First-principles data

NbTaSc2O8 [P2, #3], [100] axis strained uniaxially by +1.2% by DFT (PBEsol) => average volume per atom 11.6 Å^3/atom
YTe [F-43m, #216] by revPBE => average volume per atom 41.2 Å^3/atom [measured: YTe (Fm-3m): volume = 28.30 Å³/atom (diffraction)]
HfCs4GeCl12 [R-3m, #166] by DFT (PBEsol) => average volume per atom 30.1 Å^3/atom
Ge4SSe7 [C2, #5], biaxially strained by +1% in the (010) plane by PBE+D3(BJ) (remark: doubtful: it relaxed to a cell whose proportions differ from the given one's by over 8%) => average volume per atom 26.4 Å^3/atom